In the lab, KInTe2 (I4/mcm) shows a volume of 33.78 Å³/atom (296 K, diffraction).
Q: What does PET-OMat-S (machine-learned potential) give for KInTe2 (I-4m2)?
A: The volume per atom is 38.0 A^3/atom.

Q: What does GGA-PBEsol give for half-Heusler SnAuSc?
A: The heat of formation is -0.83 eV per atom.

Q: What does rev-vdW-DF2 give for NiCo2Ru2 (P2/m, monoclinic) (-1% biaxial strain in the (001) plane)?
A: The net magnetization is 0.72 μB/atom.

Task: estimate the WC result for CuAu-ordered Ga0.5Al0.5As (P-4m2, tetragonal) (at 3 GPa).
Answer: theoretical E_g 1.10 eV

Task: estimate the HISS result for TiAu2 (I4/mmm).
Answer: net magnetization 0.34 μB/atom

Experimentally, unstrained ZnS (2H, P63mc) has a band gap of 3.91 eV (2 K, gap at Gamma).
Task: estimate the mTASK result for hexagonal ZnS (+1.5% shear strain between [0001] and [11-20]).
Answer: theoretical E_g 4.21 eV

Task: estimate the GGA-PBEsol result for GaCsRbF5 (Pmmm, orthorhombic).
Answer: Debye characteristic temperature from elastic data 225.8 K

Task: estimate the HSE06 hybrid DFT result for V2MoCu (Fm-3m).
Answer: density of states N(E) averaged over approximately E_F ± 0.2 eV 0.907 states/eV per atom

Task: estimate the GGA-PBEsol result for Cu8PtNi (P4/m, tetragonal) (-0.8% biaxial strain in the (001) plane) (remark: doubtful).
Answer: density of states N(E) averaged over approximately E_F ± 0.2 eV 0.449 states/eV per atom

Task: estimate the AM05 result for ordered AlP0.8As0.2 (I-4m2, tetragonal).
Answer: theoretical E_g 1.43 eV

Q: What does RS-DDH give for Al3As2Sb (P3m1, trigonal) (-1% biaxial strain in the (0001) plane)?
A: The theoretical E_g is 1.15 eV.

Task: estimate the r²SCAN+rVV10 result for TiWSSe3 (P3m1) (remark: without LO-TO splitting).
Answer: highest Γ-point phonon frequency 350 cm^-1

Q: What does SevenNet-l3i5 (machine-learned potential) give for In3Ga2P2Sb3 (R3m) (+1% uniaxial strain along [0001], other dimensions held)?
A: The softest optical mode frequency at q = 0 (negative if unstable) is 26.28 cm^-1.

Q: What does BEEF-vdW give for BaPdAg2 (R-3m)?
A: The heat of formation is -0.30 eV per atom.

Experimentally, InTe (tetragonal, I4/mcm) has a density of 6.29 g/cm³.
Task: estimate the r²SCAN+D3(BJ) result for InTe (R-3m, rhombohedral).
Answer: unit-cell edge length a 4.325 Å, c-axis lattice parameter 26.75 Å, mass density 5.574 g cm⁻³, avg. NN distance r_NN 2.813 Å, shortest bond length from Te to its first coordination sphere 2.850 Å and longest Te bond length in the first coordination shell 2.850 Å

Q: What does r2SCAN meta-GGA give for HfGe5N8 (I-4, tetragonal) (remark: doubtful: the cell and its end members may not have kept one structure)?
A: The formation energy referenced to the I-43d phases of Hf3N4 and Ge3N4 is 76.14 meV/atom.

Q: What does SevenNet-0 (machine-learned potential) give for Ta2Nb4C3 (P3m1)?
A: The heat of formation is -0.56 eV per atom.

Q: What does HSE06 hybrid DFT give for AlGaZnSc (Pmmm, orthorhombic) (remark: doubtful: it includes the strain energy of another functional's geometry)?
A: The heat of formation is -0.48 eV per atom.

Q: What does GGA-PBEsol give for GaAlIn2Se6 (P1, triclinic)?
A: The Hill-averaged shear modulus G_H is 16.26 GPa, the VRH Young's modulus is 40.59 GPa, the ω_max(Γ) of the simulation cell is 395.3 cm^-1, the formation energy referenced to the Cc phases of InAlSe3 and InGaSe3 is 0.472 meV/atom, the Hill-averaged Poisson ratio is 0.248 and the longitudinal wave velocity of the polycrystalline aggregate is 3.120 km/s.

Q: What does TPSS give for MnAgO2 (C2/m, monoclinic) (-2% biaxial strain in the (100) plane) (remark: not the ground state)?
A: The net magnetization is 1.00 μB/atom.

Task: estimate the HSE06 hybrid DFT result for MgZn6S6Se (R3m, rhombohedral).
Answer: heat of formation -1.03 eV per atom

Experiment gives SiSe2 (Ibam) a volume of 28.28 Å³/atom (diffraction).
Q: What does MACE-MPA-0+D3(BJ) (machine-learned potential) give for SiSe2 (P21/c)?
A: The volume per atom is 26.7 A^3/atom.

Q: What does MACE-MPA-0 (machine-learned potential) give for VNbB2 (Amm2, orthorhombic)?
A: The softest optical mode frequency at q = 0 (negative if unstable) is 216.5 cm^-1.

Q: What does r2SCAN meta-GGA give for Ag5Co (Cmmm, orthorhombic) (remark: not the ground state)?
A: The heat of formation is 0.18 eV per atom.